Calculated properties

Task: estimate the LDA result for Ca2P (No. 166).
Answer: density of states N(E) averaged over approximately EF ± 0.2 eV 0.687 states/eV per atom and mean Fermi speed 2.686 10⁵ m/s

Task: estimate the HSE06 result for zinc-blende GaAs (No. 216).
Answer: computed Eg^dir 1.035 eV
In the lab, GaAs (F-43m) shows a band gap of 1.42 eV (zincblende, 297 K, earlier measurement quoted from literature).

Q: What does PW91 give for NaPt3Al (No. 191)?
A: The formation enthalpy is -0.61 eV per atom.

Q: What does GW (G0W0 from PBE) give for InAl3O6 (R3)?
A: The computed Eg is 5.88 eV.

Task: estimate the HSE06 result for YBiV2O8 (I-4m2).
Answer: computed Eg 3.95 eV
Experimentally, Bi0.5Y0.5VO4 (alloy, I41/amd) has a band gap of 2.7 eV (diffuse reflectance onset).

Q: What does CHGNet 0.3.0 (machine-learned potential) give for B1 InN?
A: The average volume per atom is 13.2 Å3/atom.
Experiment gives InN (P63mc) a volume of 15.39 Å³/atom (diffraction).

Q: What does PBEsol give for Pb3CdSe4 (No. 166)?
A: The formation enthalpy is -0.52 eV per atom.

Task: estimate the HSE06@PBE result for Cd3Mg3S5Se (No. 8).
Answer: computed Eg 2.86 eV

Task: estimate the r2SCAN result for KLiTa2O6 (No. 155).
Answer: formation enthalpy -2.86 eV per atom

Task: estimate the PBE result for In2BAlN4 (Pm).
Answer: average volume per atom 12.1 Å3/atom

Task: estimate the PET-OMat-S (machine-learned potential) result for LiPdGaF6 (No. 163) ((0001) plane strained biaxially by +2%).
Answer: average volume per atom 12.1 Å3/atom

Task: estimate the MACE-MPA-0 (machine-learned potential) result for CuAl4 (No. 68).
Answer: formation enthalpy 0.01 eV per atom

Task: estimate the PBEsol result for Li2IrO3 (No. 12).
Answer: average distance from the Ir site to its 3 nearest neighbors 1.801 Å

Task: estimate the PBE+D3(BJ) result for Mo2Se3Te (P3m1).
Answer: frequency of the lowest Γ-point optical mode (negative values denote imaginary frequencies) 31.12 1/cm

Task: estimate the PET-OMat-S (machine-learned potential) result for Pt3Au (No. 221).
Answer: average volume per atom 16.1 Å3/atom

Q: What does PBE give for GaAlAsSb (R3m)?
A: The a-axis lattice constant is 4.223 Å, the c lattice constant is 20.76 Å, the volumetric mass density is 4.559 g/cm³, the average nearest-neighbour interatomic distance is 2.547 Å, the shortest center-to-vertex distance in the Sb coordination polyhedron is 2.627 Å and the first-shell Sb bond distance (max.) is 2.691 Å.